Simulation summary

Within r²SCAN, Zr2Ir (I4/mcm) is found to have a cell parameter a of 6.504 angstrom, a lattice parameter c of 5.787 angstrom, a theoretical density of 10.17 g cm⁻³, a mean nearest-neighbour distance of 2.805 angstrom and a minimum distance between any two atoms of 2.805 angstrom. Experiment gives it a = 6.51 Å (polycrystal, powder X-ray diffraction). Within r²SCAN, a neutral missing Na atom (v_Na) (site 2 of 2) in InNa3Cl6 (P-31c) (40-atom cell) is found to have a maximum host-atom displacement of 2.568 angstrom. A neutral Mo interstitial (Mo_i) in MoHf5Si4 (P4/m) (30-atom cell) was studied in MS1, where its electronic DOS in a window of about ±0.4 eV centered on the Fermi energy equals 0.448 states/eV per atom. Within HSE, Sr4Hf2Ti2O11 (Pm) (remark: doubtful: it includes the strain energy of another functional's geometry) is found to have a ΔH_f of -3.20 eV atom⁻¹. SnCu2S2Se (Cm) was studied in SOGGA, where its calculated occupied-unoccupied gap equals 0.000 eV. InPd2Ce (P6_3/mmc) was studied in mBEEF, where its electronic DOS in a window of about ±0.2 eV centered on the Fermi energy equals 1.155 states/eV per atom, its spin polarization P close to the Fermi level equals 55.61 % and its max. atomic spin moment m_s equals 0.864 Bohr magnetons. In the lab, it shows an ordered moment of 0.11 μB (for Ce, In NMR and NQR in the antiferromagnetic state). A sheet of Li2PtBr6 (P-31m) (3 layers) was studied in mBEEF, where its VBM depth below vacuum equals 7.56 eV. Within r2SCAN-L, ZnHf5 (P4/mmm) is found to have an electronic DOS in a window of about ±0.2 eV centered on the Fermi energy of 1.119 states/eV per atom.